## Nb2B in I4/mcm
r2SCAN results
theoretical density: 7.92 g/cc
signed distance to the hull of all other phases (positive above): 91 meV atom⁻¹
cohesive energy Ec: 6.85 eV/atom
density of states at the Fermi level: 0.54 per eV per atom

## RbHf4N5 in P6_3mc
r2SCAN results
particle elongation (Gibbs–Wulff construction): 1
degree of flatness of the equilibrium particle shape: 5.27
area fraction of the dominant facet family in the Wulff shape: 72 %
weighted surface energy of the Wulff shape: 0.75 J m⁻²

## Hf6NbN8 in Fm-3m, (100) surface
r2SCAN results
remark: on the Hf2NbN4 side of (100), next to Hf and N
energy barrier for dissociating gaseous H2 on the surface (r²SCAN): 0.3 eV
H2 dissociation barrier relative to the adsorbed molecule at the r2SCAN level: 0.47 eV
TS energy for H2 bond scission calculated with the r2SCAN meta-GGA: 0.30 eV
r2SCAN final-state (FS) energy of H2 split into neighbouring adsorbates: -0.31 eV

## TlNbO4 in P2/c
r2SCAN results
magnetic moment: 0.00 Bohr magnetons per atom

## CrTi23O48 in P1
r2SCAN results
remark: the magnetic order is undecided
maximum atomic magnetic moment μ_max: 1.60 μB
magnetization: 0.03 T
lowest energy among non-FM spin configurations, referenced to FM: 0.0 meV per magnetic atom

## ZrSnSe4 in Cmc2_1
rev-vdW-DF2 results
heat of formation: -0.84 eV/atom

## Tl3LuIn2Se6 in C2/m
r2SCAN+rVV10 results
magnetic moment: 0.00 Bohr magnetons per atom

## KGdH4 in Pnma
r2SCAN results
calculated E_gap: 3.23 eV

## Ni13Pd4Zn2In5N4 in P4/mmm, neutral nitrogen monovacancy (V_{N}), μ_N at the N-rich limit
r2SCAN results
defect formation energy: 0.47 eV

## ZrMo2O8 in Pmn2_1
r2SCAN results
cell volume per atom: 18.1 Å3/atom
expt.: volume 17.87 Å³/atom (diffraction)

## KNaLaNbO5 in P4/nmm
r2SCAN results
cell volume per atom: 15.4 Å3/atom
expt.: volume 15.55 Å³/atom (diffraction)

## HgSc2Se2S2 in P-3m1
r2SCAN+rVV10 results
cell volume per atom: 25.2 Å3/atom

## SiC in Pmc2_1, element: Si
r2SCAN results
average screening contribution to the Si 2p3/2 shift: 0.79 eV

## Ag5Bi4Se4S5 in I4/mmm, (101) surface
r2SCAN+rVV10 results
specific surface energy: 0.51 J m⁻²

## TiO2 in Cm
r2SCAN results
cell volume per atom: 11.6 Å3/atom
expt.: TiO2 (P42/mnm): volume 10.39 Å³/atom (300 K, diffraction)

## ordered W0.6Mo0.4O3 in Pnma
r2SCAN+U+rVV10 results
theoretical density: 6.28 g/cc
signed distance to the hull of all other phases (positive above): 5 meV atom⁻¹

## Sr8Cu4(NO4)(AsO4)7 in Pm
r2SCAN+U results
cell volume per atom: 15.1 Å3/atom

## Nb2Ga2GeSi in Pm
r2SCAN results
elastic shear modulus: 107 GPa
Young's modulus: 259 GPa

## AgAl3AsPS2 in Pmc2_1
HSE06 results
calculated min. direct gap: 2.72 eV

## LuNiGa4 in Cmcm
r2SCAN results
heat of formation: -0.52 eV/atom

## CsZn2AlTe4 in C222_1
HSEsol results
calculated min. direct gap: 2.12 eV
calculated Eg^SOC: 1.91 eV
theoretical density: 5.21 g/cc
signed distance to the hull of all other phases (positive above): 52 meV atom⁻¹

## BeSi3As2 in I-4m2
HSE06 results
calculated min. direct gap: 1.12 eV
calculated Eg^SOC: 1.05 eV

## Ba16GdSc15O40 in Pm, (201) surface
r2SCAN results
specific surface energy: 0.83 J m⁻²

## PtGaTe3Cl(0001) slab in P-3m1
r2SCAN+D4 results
specific surface energy: 0.07 J m⁻²

## CaAg3F6 in C2/m
r2SCAN results
magnetic moment: 0.00 Bohr magnetons per atom

## Sn3Ta7O20 in C2/c
r2SCAN results
compression modulus: 129 GPa

## GaGeO3 in P-31m
r2SCAN results
compression modulus: 137 GPa

## CuAlSi2N4 in Pc
r2SCAN results
ε∞ (r2SCAN): 5.01

## BaPbO2 in P3_121
r2SCAN results
theoretical density: 7.69 g/cc
signed distance to the hull of all other phases (positive above): 112 meV atom⁻¹
cohesive energy Ec: 4.62 eV/atom

## CuHgZnBeAlTe5(111) slab in C2
r2SCAN+rVV10 results
specific surface energy: 0.51 J m⁻²

## Ca2ThMoO4(AsO4)(PO4) in I4_1md
r2SCAN results
heat of formation: -2.81 eV/atom

## Ta2FeNiGe2(112) slab in Pmn2_1
the study of adsorption in BEEF-vdW (on RPBE's structures) results
Bayesian error estimate σ for the adsorption energy of nitrogen (BEEF-vdW): 0.23 eV